First-principles data

compound & symmetry & case & observed & theory & remark & top optical phonon [cm⁻¹] \\
\hline
Ca₂N₂F & C2/c & keeping the Ba₂N₂F lattice & - & r²SCAN & without LO-TO splitting & 1150 \\
chalcopyrite InAgSe₂ & I-42d & -1.5% [110] uniaxial strain & unstrained InAgSe2 (I-42d): highest zone-centre phonon 219 cm⁻¹ (single crystal, polarised far-infrared reflectivity at room temperature) & r²SCAN & without LO-TO splitting & 207 \\
AlB3N4 & P-43m & -1.5% uniaxial strain along [111] & - & r²SCAN & without LO-TO splitting & 1058 \\
ordered Si₀.₁₂₅Ge₀.₈₇₅ & P-4m2 & - & - & Tersoff (force field) & without LO-TO splitting & 433 \\
Nb₆C₂ON₃ & Cm & +1.2% (001) biaxial strain & - & SevenNet-l3i5 (machine-learned potential) & without LO-TO splitting & 676 \\
ordered Sn₀.₅Ge₀.₅S₂ & I-4 & - & - & HSE & without LO-TO splitting & 400 \\
ordered CsO₄I₀.₅Br₀.₅ & I-4m2 & +1.5% (001) biaxial strain & - & r2SCAN+D3(BJ)-ATM & without LO-TO splitting & 891 \\
Al₄Zn₃Sr & P4/mmm & - & - & PET-MAD-S 1.6 (machine-learned potential) & without LO-TO splitting & 283 \\